Simulation summary

Q: What does GGA-PBE give for B6P in R-3m?
A: The mean atomic volume is 9 Å³ per atom.

When PtMn (P4/mmm) at ambient pressure is measured, the volume is 14.66 Å³/atom (diffraction).
Task: estimate the MACE-MPA-0 (machine-learned potential) result for B2 PtMn in Pm-3m (at 10 GPa).
Answer: mean atomic volume 14 Å³ per atom

Task: estimate the SevenNet-l3i5 (machine-learned potential) result for monoclinic ordered MgGe0.5Si0.5O3 in Cc (ε_[010] = +1.2%, uniaxial).
Answer: mean atomic volume 12 Å³ per atom

Task: estimate the GGA-PBEsol result for TiV2NbO8 in Cmmm (-1% biaxial strain in the (001) plane).
Answer: mean atomic volume 10 Å³ per atom

Q: What does GGA-PBE give for trigonal ordered Mg0.5Zn0.5O in P3m1?
A: The mean atomic volume is 12 Å³ per atom.

Q: What does MACE-MPA-0 (machine-learned potential) give for Ta3Mo2C5 in Immm (-1% biaxial strain in the (100) plane)?
A: The mean atomic volume is 11 Å³ per atom.

Measurements on CsPbI3 (Pnma) find a volume of 44.51 Å³/atom (295 K, diffraction).
Q: What does TPSS give for α-CsPbI3?
A: The mean atomic volume is 53 Å³ per atom.

Task: estimate the GGA-PBE result for tetragonal Sn2GeC in P-4m2.
Answer: mean atomic volume 23 Å³ per atom

Measurements on unstrained YCo5 (P6/mmm) find a volume of 13.88 Å³/atom (diffraction).
Task: estimate the MACE-MPA-0 (machine-learned potential) result for hexagonal YCo5 in P6/mmm ((10-10) plane strained biaxially by -0.5%).
Answer: mean atomic volume 14 Å³ per atom

Task: estimate the GGA-PBEsol result for orthorhombic NiCu2Al5 in Pmm2.
Answer: mean atomic volume 14 Å³ per atom

Task: estimate the PET-MAD-S 1.6 (machine-learned potential) result for orthorhombic Y2In2AlN5 in Imm2 (at 3 GPa).
Answer: mean atomic volume 12 Å³ per atom

Task: estimate the WC result for trigonal MgBe2As2 in P-3m1.
Answer: mean atomic volume 16 Å³ per atom

Task: estimate the PET-MAD-S 1.6 (machine-learned potential) result for GaBAs2 in R3m (at 3 GPa).
Answer: mean atomic volume 17 Å³ per atom

Experimentally, TiS2 (C2/m) has a volume of 39.12 Å³/atom (diffraction).
Task: estimate the GFN1-xTB (tight binding) result for cubic TiS2 in Fm-3m.
Answer: mean atomic volume 17 Å³ per atom

Experimentally, CaF2 (Fm-3m) has a volume of 13.58 Å³/atom (diffraction).
Q: What does PET-MAD-S 1.6+D3(BJ) (machine-learned potential) give for orthorhombic CaF2 in Pnma?
A: The mean atomic volume is 12 Å³ per atom.

Task: estimate the GGA-PBE result for LaNiAg in P-62m.
Answer: mean atomic volume 21 Å³ per atom

Task: estimate the GGA-PBE result for La2YAl3O9 in P4/mmm (+1.5% biaxial strain in the (001) plane).
Answer: mean atomic volume 11 Å³ per atom

Q: What does GGA-PBEsol give for orthorhombic AuSi4 in Ccce?
A: The mean atomic volume is 16 Å³ per atom.

Task: estimate the PET-MAD-S 1.6 (machine-learned potential) result for trigonal Ga2CS in P3m1.
Answer: mean atomic volume 16 Å³ per atom

Q: What does LDA give for orthorhombic VW in Cmmm?
A: The mean atomic volume is 14 Å³ per atom.

Q: What does LDA give for rhombohedral ordered CdSnS0.5Se1.5 in R3m ((10-10) plane strained biaxially by +2%)?
A: The mean atomic volume is 24 Å³ per atom.

Experiment gives ZrSiO4 (I41/amd) a volume of 10.91 Å³/atom (diffraction).
Task: estimate the CHGNet 0.3.0 (machine-learned potential) result for tetragonal ZrSiO4 in I-4m2.
Answer: mean atomic volume 12 Å³ per atom

Q: What does GGA-PBEsol give for orthorhombic NbP in Pnma?
A: The mean atomic volume is 16 Å³ per atom.

Task: estimate the GGA-PBEsol result for monoclinic ordered Si2.5Ge0.5P4 in Pm.
Answer: mean atomic volume 20 Å³ per atom

Q: What does GGA-PBE give for rhombohedral ordered In1.5Ga0.5O3 in R3?
A: The mean atomic volume is 12 Å³ per atom.

Measurements on C (Fd-3m) find a volume of 5.67 Å³/atom (293 K, diffraction).
Q: What does LDA give for cubic diamond (C)?
A: The mean atomic volume is 6 Å³ per atom.

Q: What does MACE-MPA-0 (machine-learned potential) give for orthorhombic Mg6S3SeTe2 in Pmm2?
A: The mean atomic volume is 27 Å³ per atom.

Q: What does LDA give for rhombohedral MgSnCSe in R3m (ε_[11-20] = -1.6%, uniaxial)?
A: The mean atomic volume is 21 Å³ per atom.

Task: estimate the PET-MAD-S 1.6 (machine-learned potential) result for monoclinic ordered AlP0.375As0.625 in Cm (33% unlike-species pairs, Cm ordering).
Answer: mean atomic volume 22 Å³ per atom

Q: What does GGA-PBEsol give for monoclinic In2AuSb3 in Cm (Cm ordered phase)?
A: The mean atomic volume is 33 Å³ per atom.

Task: estimate the GGA-PBE result for tetragonal SrCu2O2 in I41/amd ((110) plane strained biaxially by +1%).
Answer: mean atomic volume 15 Å³ per atom

Task: estimate the PBE+D3(BJ) result for trigonal ordered In0.75Ga0.25Se in P3m1 (ε_[1-100] = -1.2%, uniaxial).
Answer: mean atomic volume 28 Å³ per atom